Q: What does r²SCAN+rVV10 give for Cu3SiTe in P213?
A: The cell volume per atom is 17.3 A^3/atom.

Task: estimate the DFT-HSE06 result for Sc2Ge2TeF13 in P-1.
Answer: theoretical band gap E_g 2.29 eV

Task: estimate the r²SCAN+rVV10 result for SnMoN2 in P-3m1.
Answer: formation energy from the elements -0.28 eV per atom

Task: estimate the DFT-r2SCAN result for MgTi2CN2 in P-3m1.
Answer: formation energy from the elements -1.35 eV per atom

Q: What does DFT-r2SCAN give for ZrTi2Cr3Ge3(140) in Amm2?
A: The surface energy σ is 1.87 J/m2.

Q: What does r²SCAN+rVV10 give for Cr2NbN2 in P-3 (no spin)?
A: The cell volume per atom is 10.8 A^3/atom.

Task: estimate the r²SCAN+D4 result for sulphur in R-3.
Answer: cell volume per atom 24.9 A^3/atom
As measured, S (Fddd) has a volume of 25.76 Å³/atom (298 K, diffraction).

Task: estimate the DFT-r2SCAN result for SrCaZnGeS5 in Pbca.
Answer: formation energy from the elements -1.44 eV per atom

Q: What does DFT-HSE06 give for Be4BC2 in R-3m?
A: The theoretical band gap E_g is 0.55 eV.

Task: estimate the r²SCAN+rVV10 result for Zn3AlSb3 in Pmn21.
Answer: cell volume per atom 25.5 A^3/atom

Task: estimate the PBEsol+DMFT at 600 K with a fixed double counting result for LiV7As8 in C2/m (double counting: fixed, bands: pbesol, kelvin: 600).
Answer: smaller of the magnetic-ion shares of the valence and conduction band edge states in DMFT, taken as 0 when no gap exists or a wide band sets it 0.00 %

Q: What does r²SCAN+U give for TlFeO3 in R3c?
A: The formation energy from the elements is -1.25 eV per atom.

Task: estimate the DFT-r2SCAN result for ScHf2N in Immm.
Answer: theoretical density 9.84 g/cc, ΔE vs. competing phases 127 meV per atom, atomisation energy per atom 6.36 eV per atom and DOS(E_F) 0.64 per eV per atom

Q: What does DFT-r2SCAN give for Li2Fe3Si3 in P4/nmm?
A: The formation energy from the elements is -0.12 eV per atom.

Q: What does DFT-r2SCAN give for ScGaO2 in P21/m?
A: The formation energy from the elements is -2.72 eV per atom.

Task: estimate the r²SCAN+rVV10 result for Pb4OS3 in Pm-3m.
Answer: shear modulus G 32 GPa and Young's modulus (Y) 83 GPa